At the PBE0@PBE level, cubic NaO$_3$Br (P2$_1$3, cubic) shows a calculated smallest direct gap of 6.934 eV.
According to r2SCAN, orthorhombic ordered In$_{0.6}$Al$_{0.4}$As (Imm2, orthorhombic) has a hole effective mass (harmonic mean over directions) of 0.150 m₀.
According to PBE, hexagonal In$_2$BN$_3$ (P6$_3$mc, hexagonal) has a calculated VBM–CBM gap of 0.40 eV.
At the rSCAN level, monoclinic GaAl$_3$B$_2$As$_6$ (Cm, monoclinic) shows an electron effective mass of 0.24 m₀.
At the PBEsol+D3(BJ) level, simple cubic elemental bismuth shows a B$_0$ of 60 GPa. When Bi (R-3m) is measured, the bulk modulus is 31.5 GPa (298 K, isothermal).
According to RPBE, hexagonal La$_5$In$_3$ (P6$_3$/mcm, hexagonal) has an average DOS within approximately ±0.4 eV of the Fermi level of 1.465 states/eV per atom.
At the vdW-DF-C09 level, orthorhombic SnBr$_2$ (tin dibromide) (Pnma, orthorhombic) (-1.2% biaxial strain in the (001) plane) shows an energy difference ΔE with respect to the unstrained lattice of 0.828 meV per atom and an average in-plane stress (σ$_{xx}$ + σ$_{yy}$)/2 (tensile > 0) of -0.401 GPa.
According to PET-OMAD-S (machine-learned potential), orthorhombic ordered Ge$_{0.25}$Si$_{0.75}$O$_2$ (Cmmm, orthorhombic) has a cell volume per atom of 8.2 Å3/atom.
At the PBE level, hexagonal Mn$_3$CuIn$_{10}$ (P6$_3$/mmc, hexagonal) shows an a-axis lattice constant of 8.955 angstrom and a unit-cell parameter c of 8.730 angstrom.
At the PBEsol level, rhombohedral TiOF (titanium(III) oxyfluoride) (R$\bar{3}$m, rhombohedral) shows a cell volume per atom of 9.9 Å3/atom.
According to PBEsol, orthorhombic Be$_2$ZnH$_6$ (C222, orthorhombic) has a calculated smallest direct gap of 5.312 eV.
At the r2SCAN level, orthorhombic KYHf$_2$O$_6$ (Amm2, orthorhombic) shows a cell volume per atom of 13.6 Å3/atom.
According to PBE, orthorhombic CdGeH$_3$F$_3$ (Pmmm, orthorhombic) (on the lattice of CdSnH3F3) has an average DOS within approximately ±0.2 eV of the Fermi level of 0.117 states/eV per atom.
At the PBE level, trigonal ordered Ga$_{0.5}$Al$_{0.5}$As (P3m1, trigonal) (at 0.5 GPa) shows a hole effective mass (harmonic mean over directions) of 0.147 m₀.
At the LDA level, CoCu (R-3m) (remark: doubtful: it includes the strain energy of another functional's geometry) shows a relative energy vs. the P2/m polymorph of 5.74 meV per atom.
According to PBE, NaNbO3 (R3m) (remark: without LO-TO splitting) has a highest optical phonon frequency at Γ of 617 cm^-1.
At the GFN1-xTB (tight binding) level, trigonal ordered Si$_{0.5}$Ge$_{0.5}$ (P3m1, trigonal) (-1% uniaxial strain along [0001]) (remark: without LO-TO splitting) shows a highest optical phonon frequency at Γ of 435 cm^-1. When Si0.5Ge0.5 (diamond-type random alloy, Fd-3m) is measured, the highest zone-centre phonon is 490 cm⁻¹ (film, 300 K, Raman scattering).
At the GFN1-xTB (tight binding) level, In2Ga2P3As (R3m) (+3% biaxial strain in the (0001) plane, other dimensions held) shows an energy difference ΔE with respect to the unstrained lattice of 19.30 meV per atom and an average in-plane stress (σ$_{xx}$ + σ$_{yy}$)/2 (tensile > 0) of 3.960 GPa.
At the PBEsol level, rhombohedral AuLiI$_2$ (R3m, rhombohedral) (remark: without LO-TO splitting) shows a highest optical phonon frequency at Γ of 289 cm^-1.
According to MACE-MPA-0 (machine-learned potential), willemite-II trisilicon tetranitride (-1.2% uniaxial strain along [111]) has a cell volume per atom of 9.7 Å3/atom. Experiment gives unstrained Si3N4 (P63/m) a volume of 10.39 Å³/atom (150 K, diffraction).
According to PBE+D3(BJ), hexagonal WMoS$_2$Se$_2$ (P$\bar{6}$m2, hexagonal) (at 6 GPa) has a cell volume per atom of 17.1 Å3/atom.
According to PBE, cubic CsKSnCl$_6$ (F$\bar{4}$3m, cubic) (-2.4% uniaxial strain along [001]) has an electron effective mass of 0.60 m₀.
According to PBE+U, tetragonal CsBa$_2$V$_3$O$_{10}$ (P4/mmm, tetragonal) has a largest on-site spin moment of 0.000 μB.
At the PBE level, trigonal ordered Ge$_{0.25}$Si$_{0.75}$ (P3m1, trigonal) (+1.2% biaxial strain in the (0001) plane) (remark: doubtful) shows an electron effective mass of 0.28 m₀.